Comparing methods with experiment: lattice constant a

bcc Fe (Im-3m). Calculations give 2.909 Å with PBE0, 2.863 Å with r2SCAN meta-GGA and 2.832 Å with DFT (PBE). Experiment gives 2.866 Å (bcc, 293 K, high-purity iron) and 2.94 Å (δ, bcc, phase stable above 1400 C).

LaIr4B4 (P42/n). Calculations give 7.718 Å with r2SCAN meta-GGA. In the lab it is 7.672 Å (diffraction) and 7.672 Å (NdCo4B4 type, X-ray diffraction).

LaFe2Ge2 (I4/mmm). Calculations give 4.143 Å with DFT (PBE), 4.122 Å with r2SCAN meta-GGA and 4.081 Å with DFT (PBEsol). Experiment gives 4.11 Å (CeAl2Ga2 type).

alpha-PbSnF4 (P4/nmm). Calculations give 4.263 Å with r2SCAN+rVV10 and 4.369 Å with rev-vdW-DF2. Measurements give 4.22 Å (tetragonal).